r2SCAN+rVV10 gives stannite Cu₂HgSiTe₄ a calculated largest energy gap near the Fermi level of 0.289 eV and a calculated ε(lowest unoccupied) − ε(highest occupied) of 0.289 eV.
rVV10 gives a neutral vacant oxygen site (next to 1 Mn and 2 Pd) in Mn1 O4 Pd1 [C2/m] (36-atom simulation cell) (remark: not the ground state) a calculated largest energy gap near the Fermi level of 0.334 eV and a calculated ε(lowest unoccupied) − ε(highest occupied) of 0.334 eV.
hybrid DFT (HSE06) predicts that cadmium incorporated on the aluminum sublattice in ordered In₀.₈Al₀.₂Sb [I4̄] (sublattice concentration 1/4) (remark: doubtful: the k-mesh, or the interpolation on it, may be too coarse) has a calculated largest energy gap near the Fermi level of 0.553 eV.
In experiments on undoped Ba5Nb4O15 (layered perovskite, P-3m1), the band gap is 3.85 eV. M06-2X gives aluminum incorporated on the niobium sublattice (3-fold site) in hexagonal perovskite Ba₅Nb₄O₁₅ (sublattice concentration 1/4) (remark: doubtful) a calculated largest energy gap near the Fermi level of 4.063 eV.
TPSS gives germanium incorporated on the silicon sublattice (site 5 of 5) in C8 Si5 Ti3 [Cm] (sublattice concentration 1/10) a calculated largest energy gap near the Fermi level of 1.198 eV and a calculated ε(lowest unoccupied) − ε(highest occupied) of 1.198 eV.
DSH predicts that antimony incorporated on the bismuth sublattice (site 2 of 2) in Bi2 O6 Pd1 Sr1 [R3] (sublattice concentration 1/8) (remark: doubtful: the cells may differ in a second way, such as a distortion that only some of them made, so their differences needn't come from the stated change) has a calculated largest energy gap near the Fermi level of 2.343 eV and a calculated ε(lowest unoccupied) − ε(highest occupied) of 2.343 eV.
In experiments on Cl1 Na1 (Fm-3m), the band gap is 8.8 eV (single crystal, approximate, from Wannier-Mott exciton series limit). HSE06@PBE predicts that Cl1 Na1 has a calculated largest energy gap near the Fermi level of 6.512 eV and a calculated ε(lowest unoccupied) − ε(highest occupied) of 6.512 eV.
DFT-LDA gives aluminum incorporated on the silicon sublattice (site 3 of 5) in Ge2 Si5 [C2/m] (sublattice concentration 1/30) a calculated largest energy gap near the Fermi level of 0.467 eV and a calculated ε(lowest unoccupied) − ε(highest occupied) of 0.000 eV.
When YVO4 (zircon, I41/amd) is measured, the band gap is 3.8 eV (single crystal, optical absorption and reflectance). hybrid DFT (HSE06) predicts that fergusonite-type YVO₄ has a calculated largest energy gap near the Fermi level of 4.346 eV and a calculated ε(lowest unoccupied) − ε(highest occupied) of 4.346 eV.
DD-r2SCANH predicts that arsenic incorporated on the phosphorus sublattice in ordered In₀.₅Al₀.₅P₀.₂₅Sb₀.₇₅ [P4̄m2] (sublattice concentration 1/4) has a calculated largest energy gap near the Fermi level of 1.010 eV and a calculated ε(lowest unoccupied) − ε(highest occupied) of 1.010 eV.
In the lab, undoped MgWO4 (wolframite, P2/c) shows a band gap of 4.06 eV (direct, optical absorption). DFT (r2SCAN) predicts that molybdenum incorporated on the magnesium sublattice in wolframite-type MgWO₄ [P2/c] (sublattice concentration 1/4) has a calculated largest energy gap near the Fermi level of 2.038 eV and a calculated ε(lowest unoccupied) − ε(highest occupied) of 0.000 eV.
hybrid DFT (HSE06) predicts that cobalt incorporated on the rhodium sublattice in Na1 Rh1 Se2 [R3̄m] (sublattice concentration 1/7) has a calculated largest energy gap near the Fermi level of 1.599 eV and a calculated ε(lowest unoccupied) − ε(highest occupied) of 1.599 eV.
DFT (r2SCAN) predicts that B1 Cl2 Cs1 O3 Zn2 [R32] has a calculated largest energy gap near the Fermi level of 4.402 eV and a calculated ε(lowest unoccupied) − ε(highest occupied) of 4.402 eV.
DFT (r2SCAN) gives a neutral vacant sulfur site (next to 4 Cd) in Cd5 Pb1 S3 Se3 [Cm] (36-atom simulation cell) a calculated largest energy gap near the Fermi level of 1.654 eV and a calculated ε(lowest unoccupied) − ε(highest occupied) of 1.654 eV.
hybrid DFT (HSE06) predicts that Ca2Zn2As3 [P-1] has a calculated largest energy gap near the Fermi level of 0.825 eV and a calculated ε(lowest unoccupied) − ε(highest occupied) of 0.825 eV.
HISS gives GaAl2P2Sb [Cm] a calculated largest energy gap near the Fermi level of 1.864 eV and a calculated ε(lowest unoccupied) − ε(highest occupied) of 1.864 eV.
DFT (r2SCAN) gives Cd substituting for Mg in MgBeSi2P4 [I-4] (1 in 4) a calculated largest energy gap near the Fermi level of 1.571 eV and a calculated ε(lowest unoccupied) − ε(highest occupied) of 1.571 eV.
r2SCAN+D4 gives carbon incorporated on the nitrogen sublattice (site 4 of 4) in ordered In₀.₇₅Al₀.₂₅N [Pc] (sublattice concentration 1/16) a calculated largest energy gap near the Fermi level of 0.255 eV and a calculated ε(lowest unoccupied) − ε(highest occupied) of 0.051 eV.
DD-r2SCANH predicts that Na substituting for Ca (site 1 of 2) in two-layer pseudowollastonite (CaSiO3) [C2/c] (1 in 6) (remark: doubtful: the k-mesh, or the interpolation on it, may be too coarse) has a calculated largest energy gap near the Fermi level of 7.104 eV and a calculated ε(lowest unoccupied) − ε(highest occupied) of 0.813 eV.
GAM predicts that Cd5 Se1 Te5 Zn1 [Cm] has a calculated largest energy gap near the Fermi level of 0.559 eV and a calculated ε(lowest unoccupied) − ε(highest occupied) of 0.559 eV.
Measurements on Te1 Zn1 (F-43m) find a band gap of 2.26 eV (cubic, 300 K). hybrid DFT (HSE06) gives Te1 Zn1 a calculated largest energy gap near the Fermi level of 2.222 eV and a calculated ε(lowest unoccupied) − ε(highest occupied) of 2.222 eV.
DFT (r2SCAN) gives arsenic incorporated on the oxygen sublattice (site 1 of 2) in Al1 Nb1 O6 Sr2 [I4/m] (sublattice concentration 1/24) (remark: doubtful) a calculated largest energy gap near the Fermi level of 1.799 eV and a calculated ε(lowest unoccupied) − ε(highest occupied) of 0.000 eV.
DFT (PBEsol) gives Al1 I1 O6 Ra1 [P312] a calculated largest energy gap near the Fermi level of 2.550 eV and a calculated ε(lowest unoccupied) − ε(highest occupied) of 2.550 eV.
DFT-LDA predicts that chlorine incorporated on the oxygen sublattice in I1 La1 Na2 O6 [R3̄] (sublattice concentration 1/18) (remark: doubtful) has a calculated largest energy gap near the Fermi level of 1.055 eV.